First-principles data

beta-BaCu4S3 was studied in HSE06, where its theoretical band gap equals 0.9 eV.

Within HSE06, CsTlCeBr6 in P-31c is found to have a theoretical band gap of 2.2 eV.

Within r²SCAN, Ag2BiAsS4 in Imma is found to have a theoretical band gap of 0.2 eV.

Within HSE06, Cu4SnS4 in Pnma is found to have a theoretical band gap of 0.6 eV. Measurements on it find a band gap of 0.92 eV.

Within HSE06, Na4PuMo4O16 in I41/a is found to have a theoretical band gap of 3.5 eV.

Within HSE06, ScNbAs2 in R3m is found to have a theoretical band gap of 0.0 eV.

SrCaAgBi in F-43m was studied in HSE06, where its theoretical band gap equals 0.1 eV.

FeCo8Ir2 in C2/m was studied in HSE06, where its theoretical band gap equals 0.0 eV.

Within r2SCAN+rVV10, Pu2Br3F2 in C2/m is found to have a theoretical band gap of 0.1 eV.

Within HSE06, Cs2RbRhF6 in Fm-3m is found to have a theoretical band gap of 4.7 eV.

Hf3Ir2Au3 in P-62m was studied in r²SCAN, where its theoretical band gap equals 0.0 eV.

LuZn3As3 in P63/mmc was studied in HSE06, where its theoretical band gap equals 0.8 eV.

In2SnS in I-42d was studied in HSE06, where its theoretical band gap equals 0.3 eV.

Within HSE06, divanadium nitride in Pbcn is found to have a theoretical band gap of 0.0 eV.

Ba2SrB18 in P4/mmm was studied in HSE06, where its theoretical band gap equals 0.4 eV.

NbTe5 in Cmcm was studied in HSE06, where its theoretical band gap equals 0.0 eV.

BaHoAgSe2S in Cmcm was studied in HSE06 (remark: 4f levels left out), where its theoretical band gap equals 2.1 eV.

Within HSE06, MnF2 in Pa-3 is found to have a theoretical band gap of 4.7 eV. Experiment gives MnF2 (rutile, P42/mnm) a band gap of 9.0 eV.

wollastonite-type calcium metagermanate was studied in GW (G₀W₀@r2SCAN), where its theoretical band gap equals 6.6 eV.

Within HSE06, silver gallium selenide in Pmn21 is found to have a theoretical band gap of 0.1 eV. In the lab, AgGaSe2 (I-42d) shows a band gap of 1.8 eV (powder, optical band gap).

C24H30CdN4O10S2 in C2 was studied in HSE06, where its theoretical band gap equals 5.1 eV.

YGaSi in P3m1 was studied in r²SCAN, where its theoretical band gap equals 0.0 eV.

zirconia in C2/m was studied in r²SCAN, where its theoretical band gap equals 5.0 eV. Experiment gives ZrO2 (phase not stated) a band gap of 5.8 eV (gate oxide).

CaAlCl5 in C2/c was studied in HSE06, where its theoretical band gap equals 6.4 eV.